{"formula": "Te-I", "xc": "HSE06", "calculated least direct gap [eV]": 0.63, "experiment": "band gap = 0.33 eV"}